Ba4AsTe2Cl (space group P2/m) by r2SCAN+rVV10 => calculated minimum direct band gap with spin-orbit coupling 0.71 eV
Hf2Pt2GaBi (space group I-42d) by DFT (r2SCAN) => calculated minimum direct band gap with spin-orbit coupling 0.83 eV
SrCrThN4 (space group P21/m) by DFT (r2SCAN) => calculated minimum direct band gap with spin-orbit coupling 2.13 eV
BiTeO4F (space group C2/m) by DFT (r2SCAN) => calculated minimum direct band gap with spin-orbit coupling 2.56 eV
SrMgHgF6 (space group P-31c) by DFT (r2SCAN) => calculated minimum direct band gap with spin-orbit coupling 3.61 eV
K4RaH6 (space group Cmcm) by DFT (r2SCAN) => calculated minimum direct band gap with spin-orbit coupling 3.22 eV
K2InBiO (space group P21/m) by r2SCAN+rVV10 => calculated minimum direct band gap with spin-orbit coupling 0.29 eV
Hg3AsI3 (space group Pm) by r2SCAN+rVV10 => calculated minimum direct band gap with spin-orbit coupling 0.55 eV
Rb4PtSi2O7 (space group P-1) by DFT (r2SCAN) => calculated minimum direct band gap with spin-orbit coupling 2.90 eV
RbSnSeS2 (space group P-1) by r2SCAN+rVV10 => calculated minimum direct band gap with spin-orbit coupling 1.81 eV
Cs2Mg2BiP (space group P4mm) by r2SCAN+rVV10 => calculated minimum direct band gap with spin-orbit coupling 0.72 eV
Cs6Au3H2Cl (space group C2/m) by r2SCAN+rVV10 => calculated minimum direct band gap with spin-orbit coupling 2.27 eV
ThRu2P2 (space group Pnma) by DFT (r2SCAN) => calculated minimum direct band gap with spin-orbit coupling 0.37 eV
TlYCdCl6 (space group P-31c) by r2SCAN+rVV10 => calculated minimum direct band gap with spin-orbit coupling 3.95 eV
LiBiIn4S8 (space group R3m) by DFT (r2SCAN) => calculated minimum direct band gap with spin-orbit coupling 1.17 eV
TlVO3 (space group Pbcm) by DFT (r2SCAN) => calculated minimum direct band gap with spin-orbit coupling 3.13 eV
K2HgSe (space group Fm-3m) by r2SCAN+rVV10 => calculated minimum direct band gap with spin-orbit coupling 1.94 eV
CsHgInI4 (space group P21/m) by r2SCAN+rVV10 => calculated minimum direct band gap with spin-orbit coupling 2.31 eV
LiTlThTe3 (space group Cmcm) by r2SCAN+rVV10 => calculated minimum direct band gap with spin-orbit coupling 1.74 eV
Ag4TeCl2 (space group Cc) by r2SCAN+rVV10 => calculated minimum direct band gap with spin-orbit coupling 1.59 eV
Ta4Pt5Ge5 (space group I-4) by DFT (r2SCAN) => calculated minimum direct band gap with spin-orbit coupling 1.44 eV
Hg2O(NO3) (space group P21/c) by r2SCAN+rVV10 => calculated minimum direct band gap with spin-orbit coupling 1.83 eV
β-Cs2I4O11 by DFT (r2SCAN) => calculated minimum direct band gap with spin-orbit coupling 3.52 eV
ThAu2P2 (space group P-3m1) by DFT (r2SCAN) => calculated minimum direct band gap with spin-orbit coupling 0.67 eV
Tl2Mg3Cl8 (space group C2/m) by r2SCAN+rVV10 => calculated minimum direct band gap with spin-orbit coupling 4.30 eV
Sb2O3 (space group C2/m) by r2SCAN+rVV10 => calculated minimum direct band gap with spin-orbit coupling 3.31 eV [experiment: Sb2O3 (Pccn): optical gap 3.32 eV (taking the transition as direct, at an unstated temperature, by diffuse reflectance, on a powder)]
Li2SnP2O7 (space group P-1) by DFT (r2SCAN) => calculated minimum direct band gap with spin-orbit coupling 4.61 eV
CsKPbCl6 (space group P312) by r2SCAN+rVV10 => calculated minimum direct band gap with spin-orbit coupling 2.22 eV
BaYCuTe2Se (space group Cmcm) by r2SCAN+rVV10 => calculated minimum direct band gap with spin-orbit coupling 1.13 eV
Tl2TeI6 (space group P21/c) by r2SCAN+rVV10 => calculated minimum direct band gap with spin-orbit coupling 1.54 eV [experiment: optical gap 1.47 eV (optical)]
Pb2V2O7 (space group P21/c) by DFT (r2SCAN) => calculated minimum direct band gap with spin-orbit coupling 3.08 eV
C12H8CdI2N2 (space group C2/c) by r2SCAN+rVV10 => calculated minimum direct band gap with spin-orbit coupling 2.20 eV